First-principles data

Calculations on tetragonal silver lanthanum molybdate (space group #82) (+3% biaxial (001) strain at constant perpendicular cell length) with PBEsol yield a lowest zone-center optical phonon frequency (negative if imaginary) of 48.79 1/cm, a ⟨ε_∞⟩ of 4.732, an orientationally averaged refractive index in the long-wavelength limit of 2.175 and a n_e − n_o of -0.023.
With WC, we obtain for trigonal TiSi₂C₃ (space group #156) (remark: doubtful: it includes the strain energy of another functional's geometry) a ΔE_f of -0.15 eV/atom.
Calculations on SrSnF6 (space group R-3m) with PET-MAD-S 1.6+D3(BJ) (machine-learned potential) yield a lowest zone-center optical phonon frequency (negative if imaginary) of -90.58 1/cm.
With PBEsol, we obtain for cubic ordered HgTe₀.₇₅S₀.₂₅ (space group #215) a D_calc of 7.847 g/cm³, an average nearest-neighbor distance ⟨d_NN⟩ of 2.680 Å, a lattice parameter a of 6.363 Å, an average distance from Te to its 4 nearest neighbors of 2.810 Å and an average distance from S to its 4 nearest neighbors of 2.602 Å.
With r2SCAN, we obtain for tetragonal CdZn₂S₂Se (space group #119) a lattice parameter a of 3.974 Å, a c lattice constant of 17.08 Å, a D_calc of 4.756 g/cm³, an average nearest-neighbor distance ⟨d_NN⟩ of 2.402 Å, a shortest Se–neighbor distance in the first coordination shell of 2.446 Å and a longest Se–neighbour distance in the first coordination sphere of 2.446 Å.
With HSE06, we obtain for HfZrGe2O8 (space group I-4m2) (-3% biaxial strain in the (100) plane) a calculated bandgap of 6.74 eV.
Calculations on tetragonal TaMoVCrC₂ (space group #99) with HSE06 yield an incompressibility of 294 GPa.
Calculations on Mn2CoGa (space group P4mm) with LDA yield a net magnetic moment μ of 1.65 μ_B/atom. As measured, Mn2CoGa (F-43m) has a net moment of 0.512 μB/atom (at 2 K, by magnetometry, on a single crystal).